{"compound": "SrCu₂Sn₂", "space_group": "C2/m, no. 12", "method": "PBEsol+SOC", "ħω_ph at 50% of cumulative ρ(77 K) [meV]": 10}
{"compound": "Rb2TeSe2", "space_group": "Cmc21", "system": "at 300 K", "method": "r²SCAN+rVV10", "lattice thermal conductivity along the a axis within a single 100 nm grain [W/mK]": 0.64, "κL along b in a single 100 nm grain [W/mK]": 0.41, "lattice thermal conductivity along the c axis within a single 100 nm grain [W/mK]": 0.62}
{"compound": "BiMgIrO₆", "space_group": "P-31c, no. 163", "system": "at a temperature of 600 K", "method": "DFT-r2SCAN", "median speed of heat-carrying phonons along the highest-κ direction [km s⁻¹]": 1.8, "median τph (heat carriers, highest-κ direction) [ps]": 4.8}
{"compound": "PdP₂", "space_group": "C2/c, no. 15", "system": "conduction-band electrons", "method": "HSE06+SOC", "peak thermoelectric power factor per relaxation time at 300 K for a thermopower magnitude of 100 μV/K or more [×10¹⁰ W/(m K² s)]": 8.9, "peak thermoelectric power factor per relaxation time at 600 K for a thermopower magnitude of 100 μV/K or more [×10¹⁰ W/(m K² s)]": 42}
{"compound": "CaIn₂O₄", "space_group": "Cmcm, no. 63", "system": "at a temperature of 300 K", "method": "DFT-r2SCAN", "phonon frequency at which cumulative κ_lat reaches 50% of the total [1/cm]": 73, "phonon frequency at which cumulative κ_lat reaches 90% of the total [1/cm]": 228}
{"compound": "spinel ZnSc₂O₄", "system": "hole carriers", "method": "r²SCAN+SOC", "S at carrier concentration 1e+18 cm⁻³ and T = 900 K [μV/K]": 824, "S at carrier concentration 1e+19 cm⁻³ and T = 900 K [μV/K]": 626, "S at carrier concentration 1e+20 cm⁻³ and T = 900 K [μV/K]": 428, "S at carrier concentration 1e+21 cm⁻³ and T = 900 K [μV/K]": 232}
{"compound": "CePd₂As₂", "space_group": "I4/mmm, no. 139", "method": "DFT-r2SCAN", "magnetization M [μB per atom]": 0.2, "expt.": "saturation moment per atom = 0.4 μB (tetragonal ThCr2Si2-type, single crystal, in a saturating field, 2 K, isothermal magnetisation)"}
{"compound": "VCl5", "space_group": "P-1", "method": "r²SCAN+rVV10", "phonon cutoff frequency [1/cm]": 464, "highest long-wavelength LO phonon frequency ωLO [1/cm]": 462, "mean phonon frequency [1/cm]": 197, "Debye temperature from the first moment of the phonon density of states [K]": 377, "largest gap in the vibrational density of states (VDOS) [1/cm]": 78, "energy of zero-point lattice vibrations [meV atom⁻¹]": 36.6}
{"compound": "Ag₂AlBO₄", "space_group": "I-4, no. 82", "method": "DFT-r2SCAN", "electronic part of the relative permittivity (εel)": 4.17, "lattice contribution to the static dielectric constant": 5.92, "refr. index": 2.04, "Δn": 0.020, "below-gap reflectance": 0.117, "electronic polarizability [Å³ per formula unit]": 10.7}
{"compound": "NaLaMgTeO₆", "space_group": "P2₁/m, no. 11", "system": "hole carriers", "method": "HSE06+SOC", "(PF/τ)_max (300 K) [×10¹⁰ W/(m K² s)]": 20, "(PF/τ)_max (600 K) [×10¹⁰ W/(m K² s)]": 33, "(PF/τ)_max (900 K) [×10¹⁰ W/(m K² s)]": 37}
{"compound": "tetragonal ZrOS", "system": "at a temperature of 600 K", "method": "DFT-r2SCAN", "Λ_median of heat-carrying phonons [nm]": 6.6, "κ-weighted median phonon speed [km s⁻¹]": 3.8, "thermal-conductivity-weighted median phonon lifetime [ps]": 2.2}
{"compound": "Mn3AlC", "space_group": "Pm-3m", "method": "DFT-r2SCAN", "remark": "without LO-TO splitting", "highest Γ-point phonon frequency [1/cm]": 698}
{"compound": "ThHTeI", "space_group": "R3m, no. 160", "system": "at a temperature of 300 K", "method": "r²SCAN+rVV10", "lattice thermal conductivity along the a axis within a single 100 nm grain [W/mK]": 5.6, "κL along b in a single 100 nm grain [W/mK]": 5.6, "lattice thermal conductivity along the c axis within a single 100 nm grain [W/mK]": 0.64}
{"compound": "DyP", "space_group": "Fm-3m, no. 225", "system": "hole carriers", "method": "DFT-HSE06", "S at carrier concentration 1e+18 cm⁻³ and T = 600 K [μV/K]": -10, "S at carrier concentration 1e+19 cm⁻³ and T = 600 K [μV/K]": -10, "S at carrier concentration 1e+20 cm⁻³ and T = 600 K [μV/K]": -6, "S at carrier concentration 1e+21 cm⁻³ and T = 600 K [μV/K]": 29}
{"compound": "PdCrSnO6", "space_group": "P42nm", "method": "DFT-r2SCAN", "Pd root mean square displacement (1D RMSD) at 0 K [Å]": 0.028, "Cr root mean square displacement (1D RMSD) at 0 K [Å]": 0.036, "Sn root mean square displacement (1D RMSD) at 0 K [Å]": 0.030, "O root mean square displacement (1D RMSD) at 0 K [Å]": 0.053}
{"compound": "Ba₂Mg₂As₂O", "space_group": "P6₃/mmc, no. 194", "method": "r²SCAN+rVV10", "average vibrational frequency of the barium atoms [1/cm]": 93, "average vibrational frequency of the magnesium atoms [1/cm]": 266, "average vibrational frequency of the arsenic atoms [1/cm]": 132, "average vibrational frequency of the oxygen atoms [1/cm]": 365}